Simulation summary

formula; space group; theory; mean atomic volume [Å3/atom]; measured
NbGa4; Im-3m; r²SCAN; 21.9; -
CuNiCoSnS4; P1; r2SCAN+rVV10; 18.8; -
K8LiV4Mn3H24; Pm-3m; r2SCAN+rVV10; 11.9; -
La3ZrN4; C2/m; r²SCAN; 17.0; -
Ti5CuSn2; I4/mcm; GGA-PBEsol; 17.0; -
AgCuInGaS4; I-4; r²SCAN; 21.4; -
TiTa3C; P21/m; r²SCAN; 15.3; -
Cu3NiO5; P-1; r2SCAN+U; 10.3; -
Fe2AlSn; Pmn21; r²SCAN; 14.7; -
Zr2GeO2; Cmcm; r²SCAN; 14.4; -
Al2O3; Cmc21; r²SCAN; 13.1; Al2O3 (R-3c): volume = 8.50 Å³/atom (diffraction)
Cu5Si2; C2/m; r²SCAN; 12.0; -
CoIr; P4/mmm; r²SCAN; 12.6; -
Cu3SiTe; R-3m; r2SCAN+rVV10; 16.8; -
AuGaTiS4; P21/c; r2SCAN+rVV10; 22.0; -
Ru2Cu4Si; Cmc21; r²SCAN; 12.1; -